Simulation summary

Within r2SCAN+rVV10, L12 PtFe3 [Pm-3m, no. 221] ((110) biaxial strain, ε = +1.2%) is found to have a cell volume per atom of 13 A^3/atom. Measurements on unstrained PtFe3 (Pm-3m) find a volume of 12.97 Å³/atom (diffraction).

Within HISS, K3Ta2BiO9 [P-3m1] is found to have a cell volume per atom of 13 A^3/atom.

Within revTPSS, Ca4PoTe3 [Pm-3m, no. 221] is found to have a cell volume per atom of 33 A^3/atom.

Within DFT (LDA), Ti3Ta4 [P6/mmm, no. 191] (remark: doubtful: it relaxed to a cell whose proportions differ from the given one's by over 8%) is found to have a cell volume per atom of 16 A^3/atom.

CuBS2 [I-42d, no. 122] ((100) biaxial strain, ε = +1.5%) was studied in DFT-PBEsol, where its cell volume per atom equals 14 A^3/atom.

KHClI [Pm, no. 6] was studied in DFT-PBEsol (remark: doubtful), where its cell volume per atom equals 36 A^3/atom.

cubic ReO3 (+0.5% axial strain in the [111] direction) was studied in MACE-MPA-0 (machine-learned potential), where its cell volume per atom equals 14 A^3/atom. When unstrained ReO3 (Pm-3m) is measured, the volume is 13.02 Å³/atom (diffraction).

Al5PAsSb3 [R3m, no. 160] was studied in DFT-r2SCAN, where its cell volume per atom equals 26 A^3/atom.

Bi2PbCd [I-42d, no. 122] was studied in DFT-HSE06, where its cell volume per atom equals 40 A^3/atom.

Within DFT-HSE06, NbBe2 [P6/mmm, no. 191] is found to have a cell volume per atom of 11 A^3/atom.

Within DFT-r2SCAN, WCs2O2F4 [C2/m, no. 12] is found to have a cell volume per atom of 19 A^3/atom.

zinc blende MnTe was studied in DFT (LDA), where its cell volume per atom equals 30 A^3/atom. In experiments on MnTe (P63/mmc), the volume is 25.70 Å³/atom (300 K, diffraction).

PtIr2Ti3 [P4/mmm, no. 123] ((001) biaxial strain, ε = +2.4%) was studied in AM05, where its cell volume per atom equals 15 A^3/atom.

Within PET-OMAD-S (machine-learned potential), Sn4CGe3 [P3m1] is found to have a cell volume per atom of 25 A^3/atom.

chalcopyrite TlCuTe2 ((001) biaxial strain, ε = -0.5%) was studied in PET-MAD-S 1.6 (machine-learned potential), where its cell volume per atom equals 31 A^3/atom.

GaCu2Ba [R-3m, no. 166] was studied in SCAN, where its cell volume per atom equals 22 A^3/atom.

AlIn4PAs4 [Imm2, no. 44] was studied in DFT-HSE06, where its cell volume per atom equals 27 A^3/atom.

Within OFR2, Al3Rh2Nb [P4/mmm, no. 123] ((001) biaxial strain, ε = -1%) is found to have a cell volume per atom of 14 A^3/atom.

Within rigid-ion Morse (force field), Zr3Zn2O8 [C2/m, no. 12] is found to have a cell volume per atom of 13 A^3/atom.

Within vdW-DF-cx, ordered Sc0.2Al0.8N [I-4m2, no. 119] is found to have a cell volume per atom of 11 A^3/atom.

Within HSE12+SOC, ScGe2SbSe4S [Cm, no. 8] is found to have a cell volume per atom of 26 A^3/atom.

Within DFT-PBEsol, YZnPO [R-3m] is found to have a cell volume per atom of 16 A^3/atom.

Within DFT-HSE06, Pd2CdCu3 [P4/mmm] is found to have a cell volume per atom of 14 A^3/atom.

Al2VNb5 [I4/mmm, no. 139] was studied in PET-OMat-S (machine-learned potential), where its cell volume per atom equals 17 A^3/atom.